Computed values

We ran PBE on HfZr2NbO8 (hafnium zirconium niobium oxide) [Pmm2, #25] and found that its volume is 11.3 Å³ per atom.
When Sr3Zr2O7 (strontium zirconium oxide) [I4/mmm, #139] is calculated with PBEsol, the energy of formation is -3.24 eV per atom.
When Sc2GaAlSe6 (scandium gallium aluminum selenide) [Cm, #8] is calculated with r²SCAN, the calculated smallest direct gap is 0.769 eV.
We ran PET-OMat-S (machine-learned potential) on the Li-Au-In compound Li2AuIn [F-43m, #216] (pressurized to 5 GPa) and found that its volume is 16.1 Å³ per atom. Experiment gives Li2AuIn (F-43m) at ambient pressure a volume of 16.90 Å³/atom (diffraction).